Calculated properties

Formula  Symmetry  Case  Method  Remark  Result  observed
hexagonal InSe  P63/mmc  started as wurtzite  rVV10  -  single-crystal elastic constant C44 16.15 GPa; relative energy E_rel (reference: P63/mmc structure) 139.9 meV atom⁻¹  -
trigonal Ir3Si2  P-3m1  -1% biaxial strain in the (0001) plane  DFT (PBEsol)  -  density of electronic states g(E) within roughly 0.2 eV on either side of the Fermi level 0.203 states/eV per atom; energy difference ΔE with respect to the unstrained lattice 3.231 meV atom⁻¹; mean in-plane normal stress in the tension-positive convention -3.579 GPa  -
cubic CaHF  F-43m  -  mBJ  -  strong-absorption onset (α = 10 μm⁻¹) 7.399 eV; optical reflectivity at a wavelength of 589 nm 4.023 %; index of refraction n for 589 nm light 1.502; extinction coefficient k at 589 nm 0.000; index of refraction n for 193 nm light 1.742; extinction coefficient k at 193 nm 0.000  -
tetragonal Hf3ScSb2  P-4m2  -  PET-OMat-S (machine-learned potential)  -  average volume per atom 22.4 Å³ per atom  -
trirutile-type MgTa2O6  -  +1.5% uniaxial strain along [110]  r2SCAN+SOC  -  harmonic mean of the directional hole effective masses 2.069 m_0; energy difference ΔE with respect to the unstrained lattice 2.911 meV atom⁻¹; axial stress under uniaxial loading (tensile positive) 5.401 GPa  -
orthorhombic Ti3GaN  Cmcm  -  DFT (PBEsol)  -  average volume per atom 13.3 Å³ per atom  -
InGaAl5P7  R3m  -1% biaxial strain in the (0001) plane  hybrid DFT (HSE06)  -  electron band mass 0.32 m_0  -
Nb2Sn2S7Se  P3m1  -  hybrid DFT (HSE06)  -  calculated band gap 0.00 eV  -
orthorhombic Sc2RhCoGa4  Amm2  -  AM05  -  density of electronic states g(E) within roughly 0.2 eV on either side of the Fermi level 0.712 states/eV per atom  -
monoclinic C8H6Te2  P21/c  -  HSE06+D3(BJ)  -  calculated band gap 2.60 eV  -
trigonal MgHgZn4Te6  P3m1  -  hybrid DFT (HSE06)  -  average volume per atom 30.8 Å³ per atom  -
Ba2SnBi5  I4mm  -  DFT (PBEsol)  without LO-TO splitting  maximum zone-center phonon frequency (no LO-TO splitting) 115 cm⁻¹  -
rhombohedral Fe2AsI  R3m  at 6 GPa  rev-vdW-DF2  -  unit-cell parameter a 3.575 Å; c 19.58 Å; crystallographic density Dx 7.208 g/cm3; nearest-neighbor distance averaged over all atoms 2.364 Å; min. As–1NN distance 2.308 Å; longest As bond length in the first coordination shell 2.397 Å  -
Ba2MnNiAs2N  P1  spins up-up-down  DFT (r2SCAN)  doubtful  average volume per atom 21.9 Å³ per atom  -
orthorhombic La2Cu2O5  Pbam  +2.4% biaxial strain in the (001) plane  DFT (LDA)  -  density of electronic states g(E) within roughly 0.4 eV on either side of the Fermi level 0.251 states/eV per atom  -
tetragonal Ta5MoCo4  P4/mmm  -  DFT (r2SCAN)  -  density of electronic states g(E) within roughly 0.2 eV on either side of the Fermi level 1.048 states/eV per atom  -
Sr3TiAl2O9  P-3m1  +3% uniaxial strain along [0001]  vdW-DF3-opt1  -  density of electronic states g(E) within roughly 0.4 eV on either side of the Fermi level 0.568 states/eV per atom  -
cubic YCu7O12  Im-3  -  PBEsol+DMFT  -  largest long-lived d-shell local moment in the paramagnetic state 0.161 Bohr magnetons; largest equal-time local magnetic moment of any d shell 0.990 Bohr magnetons; mass enhancement factor 1.367  -
SrAg2Si2  I4/mmm  -2% biaxial strain in the (001) plane  DFT (LDA)  -  density of electronic states g(E) within roughly 0.2 eV on either side of the Fermi level 0.286 states/eV per atom  -
MgZn3Te4  P-4m2  -  r2SCANh  -  calculated band gap 2.60 eV  MgZn3Te4 (alloy, F-43m): band gap 2.4 eV (UV-vis-NIR transmittance)
tetragonal CSe2  P42/mnm  -  optB88-vdW  doubtful  electron band mass 1.14 m_0  -
RuCuAl3  I4mm  -  DFT (r2SCAN)  -  optical reflectivity at a wavelength of 589 nm 47.09 %; index of refraction n for 589 nm light 3.116; extinction coefficient k at 589 nm 2.572; extinction coefficient k at 193 nm 2.564  -
tetragonal ordered Sr0.5Ca0.5Pd4Sn2  I422  on the lattice of SrCaNi8Sn4  TPSS  -  calculated band gap 0.00 eV  -
cubic TlVBr6  F-43m  -  LDA+U  -  average volume per atom 28.9 Å³ per atom  -
orthorhombic CuAgGa4As2Te4  C222  -  hybrid DFT (HSE06)  -  calculated band gap 0.71 eV  -
orthorhombic ordered Mg0.5Zn0.5Se  Pmc21  -  DFT (PBEsol)  -  enthalpy of formation -0.93 eV atom⁻¹  -
orthorhombic CdSnO2  Pmm2  at 4 GPa  r2SCAN+D3(BJ)  -  longest O bond length in the first coordination shell 2.253 Å; dilatation ΔV/V -6.630 %  -
rhombohedral CdGa4Sb4S  R3m  +1.6% uniaxial strain along [11-20]  hybrid DFT (HSE06)  -  unit-cell parameter a 4.316 Å; c 52.49 Å; crystallographic density Dx 5.303 g/cm3; nearest-neighbor distance averaged over all atoms 2.580 Å; min. Ga–1NN distance 2.319 Å; longest Ga bond length in the first coordination shell 2.667 Å  -
monoclinic ordered Zr0.5Hf0.5S1.75Se0.25  Cm  -  CAM-B3LYP  -  calculated band gap 3.75 eV  -
monoclinic Mn3SO8  P2  -  DFT (r2SCAN)  not the ground state  total magnetic moment per atom 0.92 μB/atom  -
LiCdInSe3  Cm  +3% biaxial strain in the (010) plane  PBEsol+D3(BJ)  -  electron band mass 0.14 m_0  -
Sc2Ru6B  Fm-3m  -  WC  -  density of electronic states g(E) within roughly 0.2 eV on either side of the Fermi level 1.377 states/eV per atom  -